- Ni10Co5O16 [C2]: r2SCAN+U calculated minimum direct energy gap 1.35 eV
- GaAl$_{3}$Sb$_{4}$ [I-42m]: HSE calculated minimum direct energy gap 1.66 eV, calculated band gap in the presence of spin-orbit coupling 1.23 eV
- Cd$_{3}$(SH)S$_{2}$Cl [C2/c]: HSE calculated minimum direct energy gap 2.77 eV, calculated band gap in the presence of spin-orbit coupling 2.76 eV
- InGa$_{3}$Sb$_{3}$As [Pmn2$_{1}$]: HSE calculated minimum direct energy gap 0.58 eV, calculated band gap in the presence of spin-orbit coupling 0.37 eV
- MoO3 [P6322]: HSE calculated minimum direct energy gap 2.47 eV; vs observed: MoO3 (orthorhombic alpha-MoO3, Pnma): smallest direct gap = 3.2 eV (nanostructure, diffuse reflectance spectroscopy)
- YSc3Se6 [R3]: HSE calculated minimum direct energy gap 2.33 eV, calculated band gap in the presence of spin-orbit coupling 2.08 eV
- Rb$_{5}$NaAl$_{3}$O$_{3}$(BO$_{3}$)$_{3}$ [P-6]: HSE calculated minimum direct energy gap 4.37 eV
- Mn$_{4}$Fe(OH)$_{10}$F$_{9}$·2H$_{2}$O [P1]: HSE calculated minimum direct energy gap 3.01 eV
- SrSnTe$_{2}$ [Pmn2$_{1}$]: HSE calculated minimum direct energy gap 1.18 eV, calculated band gap in the presence of spin-orbit coupling 1.10 eV
- Ga$_{3}$AsS$_{3}$ [Pmn2$_{1}$]: HSE calculated minimum direct energy gap 2.68 eV, calculated band gap in the presence of spin-orbit coupling 2.52 eV
- Ga4As2O9 [Pbam]: HSE calculated minimum direct energy gap 4.93 eV, calculated band gap in the presence of spin-orbit coupling 4.92 eV
- CsSc3O5 [P21/m]: r²SCAN calculated minimum direct energy gap 4.90 eV